crystal  space group  case  method  remark  result  measured
hcp Ir  -  under an applied pressure of 20 GPa  GFN1-xTB (tight binding)  -  V/N 14.3 Å³/atom  Ir (Fm-3m) at ambient pressure: volume = 14.15 Å³/atom (diffraction)
monoclinic AlSc3O6  Cm  +1.6% strain applied along the [010] axis  PET-OMAD-S (machine-learned potential)  -  V/N 11.2 Å³/atom  -
monoclinic Al5Cu3Co  P2/m  -  EAM (force field)  without LO-TO splitting  highest optical phonon frequency at Γ 334 cm-1  -
B2PN  -  free-standing 2D crystal, uniaxial Δa/a_0 = +1.6% at fixed transverse dimensions, with a the shortest lattice vector  DFT (PBEsol)  doubtful: the differences between the cells may be largely numerical noise or rounding  m_e* 0.56 m₀  -
B1 LiH  -  +1% (001) biaxial strain  rev-vdW-DF2  -  V/N 8.1 Å³/atom  unstrained LiH (Fm-3m): volume = 8.45 Å³/atom (diffraction)
Ni2MnGa  Fm-3m  -  RPBE  -  magnetization M 1.04 μ_B/atom  saturation moment per atom = 1 μB (bulk samples)
monoclinic Al2ScBN4  Pm  -  HSE06 hybrid DFT  -  calculated band-gap energy 4.45 eV  -
monoclinic SiO2  Cc  -  non-SCC DFTB (tight binding)  -  V/N 14.3 Å³/atom  volume = 14.74 Å³/atom (diffraction)
tetragonal InLiCs2Cl6  P4/mmm  +0.8% (001) biaxial strain  DFT (PBEsol)  -  directionally averaged hole effective mass (harmonic mean) 1.800 m₀; E(ε) − E(0) 0.454 meV per atom; average in-plane normal stress (+ tensile, − compressive) 0.472 GPa  -
SbI3  -  free-standing 2D crystal  DFT (PBE)  -  E_vac − E_VBM 6.25 eV  -
Bi2Se2Te  -  free-standing 2D crystal, in-plane ε_xx = ε_yy = +1.5%  PBEsol+D3(BJ)  -  EA 4.84 eV  -
orthorhombic PdRbCsIBr5  Imm2  -  DFT-LDA  doubtful: the gap is so narrow that the bands may be inverted  directionally averaged hole effective mass (harmonic mean) 0.922 m₀  -
Al2Cu  P-3m1  -1.2% biaxial strain in the (0001) plane  DFT (PBE)  -  calculated band-gap energy 0.00 eV  unstrained Al2Cu (Al2Cu type, I4/mcm): band gap = 0 eV (a metal, no gap)
TiV4Si3  I4/mcm  -3% biaxial strain in the (001) plane  DFT (PBE)  -  E(ε) − E(0) 31.88 meV per atom; average in-plane normal stress (+ tensile, − compressive) -12.62 GPa  -
monoclinic Rb2Ge2Br3I3  Cm  -  PBE+D3(BJ)  doubtful: it includes the strain energy of another functional's geometry  formation enthalpy -1.20 eV/atom  -
monoclinic SnHfSr2O6  C2/m  -  r2SCAN meta-GGA  -  m_e* 0.40 m₀  -
trigonal In2NAs  P3m1  -0.5% (10-10) biaxial strain  DFT (PBE)  -  DOS within ~0.2 eV of E_F 0.191 states/eV per atom  -
trigonal Sn2Ge5Si  P3m1  -  DFT (PBEsol)  -  a-axis lattice constant 4.142 Å; c-axis length 13.64 Å; crystallographic density D_x 5.153 g/cc; mean nearest-neighbour (NN) spacing 2.495 Å; shortest Ge–neighbor distance in the first coordination shell 2.425 Å; longest Ge bond length in the first coordination shell 2.653 Å  -
trigonal Al2PtCo  P3m1  -  EAM (force field)  doubtful: it relaxed to a cell whose proportions differ from the given one's by over 8%  incompressibility 126 GPa  -
trigonal Sb2AlP3  P-3m1  -  PET-OMat-S (machine-learned potential)  -  lowest zone-centre optic mode frequency (negative when imaginary) -114.9 cm-1  -
ScBN2  P4/mmm  -  PET-OMAD-S (machine-learned potential)  -  shear modulus (VRH average) 166.5 GPa; VRH Young's modulus 403.5 GPa; elastic constant C11 541.7 GPa; elastic constant C12 20.46 GPa; elastic constant C13 140.1 GPa; elastic constant C33 413.9 GPa  -
cubic MnRuLa2O6  Fm-3m  -  WC  -  DOS within ~0.2 eV of E_F 0.273 states/eV per atom; spin polarization near the Fermi level -25.26 %; largest local magnetic moment (spin contribution) 2.417 μB  -
GeSi5N8  Pm  +1.5% biaxial strain in the (001) plane  PET-OMAD-S (machine-learned potential)  -  E(ε) − E(0) 6.186 meV per atom; average in-plane normal stress (+ tensile, − compressive) 6.027 GPa  -
Pb2TiZrO6  Amm2  -  r2SCANh  -  calculated smallest valence-to-conduction band gap at the same k-point 3.365 eV  -